Simulation summary

At the WC level, an ultrathin sheet of Ge2SSe (remark: doubtful) shows an electron effective mass m* of 0.19 mₑ.

According to DFT-LDA, W3MoSSe7 (P3m1, no. 156) has a V/N of 19.1 Å^3/atom.

According to r2SCAN+D3(BJ), HfZrS4 (P3m1, no. 156) has a formation energy of -1.88 eV/atom.

In experiments on unstrained Cs2SiF6 (Fm-3m), the volume is 19.52 Å³/atom (diffraction). At the PET-MAD-S 1.6 (machine-learned potential) level, Cs2SiF6 (Fm-3m, no. 225) (+2% uniaxial deformation along [111]) shows a V/N of 19.6 Å^3/atom.

At the DFT-LDA level, Cd3SSeTe (Imm2) shows a V/N of 28.0 Å^3/atom.

According to DFT (PBEsol), Mg2CdZnO4 (P4/mmm) has an incompressibility of 159 GPa.

According to SevenNet-0 (machine-learned potential), Sc2InGaO6 (P-6m2, no. 187) has an incompressibility of 163 GPa.

At the r2SCAN meta-GGA level, ZnHgSeTe (Pmm2, no. 25) ((100) plane strained biaxially by +0.5%) (remark: doubtful: so small a gap may close between the k-points) shows a theoretical energy gap of 0.03 eV.

In experiments on unstrained GaN (P63mc), the volume is 11.52 Å³/atom (diffraction). According to DFT (PBE), zincblende GaN (F-43m, no. 216) ((001) plane strained biaxially by +1.6%) has a V/N of 12.1 Å^3/atom.

At the Stillinger-Weber (force field) level, CdHgSTe (R3m) (remark: without LO-TO splitting) shows a highest Γ-point phonon frequency of 328 cm^-1.

At the DFT-LDA level, Au3Ag2Cu2Al2 (P3m1) (at 4.5 GPa) shows a D(E) averaged from about 0.2 eV below to about 0.2 eV above EF of 0.269 states/eV per atom.

At the SevenNet-0 (machine-learned potential) level, Ge3Si11 (Imm2, no. 44) (+3% [100] uniaxial strain, lateral dimensions fixed) shows a strain energy of 7.938 meV atom⁻¹ and a uniaxial stress (+ tensile, − compressive) of 3.926 GPa.

According to DFT-LDA, cubic perovskite PbSnO3 (at a pressure of 6 GPa) has an electron effective mass m* of 0.22 mₑ.

Experiment gives unstrained Rh2O3 (III, Pbca) a band gap of 1.2 eV. According to HSE06 hybrid DFT, Rh2O3 (R-3c) (+3% biaxial strain in the (0001) plane) has a theoretical direct band gap of 2.463 eV.

At the SCAN level, Ag2CuAl (P3m1) shows a D(E) averaged from about 0.2 eV below to about 0.2 eV above EF of 0.193 states/eV per atom.

At the DFT (PBEsol) level, CsSrGa4H4 (P2/m) shows a mass per unit volume of 4.644 g cm⁻³, a mean NN distance of 1.871 angstrom, a lattice parameter along the a axis of 5.426 angstrom, a unit-cell parameter b of 4.381 angstrom, a cell parameter along the c axis of 7.573 angstrom and a conventional unit cell angle β of 90.45 °.

According to DFT (PBE), GeSb2Te4 (R-3m, no. 166) ((10-10) plane strained biaxially by +1.5%) has a strain energy of 2.831 meV atom⁻¹ and a mean in-plane stress σ∥ (positive = tensile) of 1.018 GPa.

According to PET-OMat-S (machine-learned potential), Cu2Al2SbPCl2 (C2, no. 5) has a V/N of 25.8 Å^3/atom.

According to DFT-LDA, Zn3S2Te (P3m1, no. 156) has a V/N of 21.1 Å^3/atom.

In experiments on unstrained Co3O4 (Fd-3m), the volume is 9.43 Å³/atom (301 K, diffraction). According to SevenNet-l3i5 (machine-learned potential), cubic Co3O4 ((111) plane strained biaxially by -1.5%) (remark: not the ground state) has a V/N of 9.6 Å^3/atom.

At the PET-OMAD-S (machine-learned potential) level, Zr2V2WRe (C2/m) (remark: without LO-TO splitting) shows a highest Γ-point phonon frequency of 326 cm^-1.

At the r2SCAN meta-GGA level, Sr2PdO3 (Immm) (+2% uniaxial strain along [001], other dimensions held) (remark: without LO-TO splitting) shows a highest Γ-point phonon frequency of 625 cm^-1.

At the MACE-MPA-0 (machine-learned potential) level, Sc2InAlO6 (P-6m2) shows a formation energy of -2.96 eV/atom.

At the mBJ level, CdMnTe2 (Cm, no. 8) ((001) plane strained biaxially by -0.75%) shows a largest on-site spin moment of 4.310 Bohr magnetons.